At the rigid-ion Morse (force field) level, BaCaAl4O8 in Pm (-0.75% biaxial strain in the (100) plane) shows a volume of 11.0 Å³ per atom. At the HSE06 level, CsCl-type lanthanum antimonide in Pm-3m (remark: doubtful: it includes the strain energy of another functional's geometry) shows an enthalpy of formation of -1.19 eV atom⁻¹. As measured, LaSb (Fm-3m) has a formation enthalpy of -261.1 kJ/mol, or -1.353 eV/atom (300 K, direct-reaction isoperibol calorimetry). At the r2SCAN+D3(BJ) level, As4SeO7 in P-1 shows a direction-averaged hole mass m_h (harmonic mean) of 1.716 mₑ. According to MGGAC, HfPdFeGa in I-4m2 (+2.4% shear strain between [001] and [110]) has an average DOS within approximately ±0.4 eV of the Fermi level of 0.525 states/eV per atom and a maximum site-projected spin moment of 1.916 μB.